Simulation summary

Q: What does PBEsol give for cubic CoSe2 (Pa-3) (on the lattice of RuSe2)?
A: The DOS within ~0.4 eV of EF is 0.563 states/eV per atom, the spin polarisation of the electronic states near the Fermi level is 19.05 % and the highest spin magnetic moment among all atomic sites is 0.822 Bohr magnetons.

Task: estimate the LAK result for Ag (Fm-3m, No. 225).
Answer: DOS within ~0.4 eV of EF 0.295 states/eV per atom

Q: What does WC give for body-centered cubic W?
A: The DOS within ~0.4 eV of EF is 0.473 states/eV per atom.

Task: estimate the WC result for Li (Fm-3m).
Answer: DOS within ~0.4 eV of EF 0.474 states/eV per atom, direction-averaged ωp 6.659 eV and bulk resistivity × MFP, directional mean 9.377 10⁻¹⁶ Ω m²
When Li (Im-3m) is measured, the plasma energy is 6.4 eV (by fitting optical data).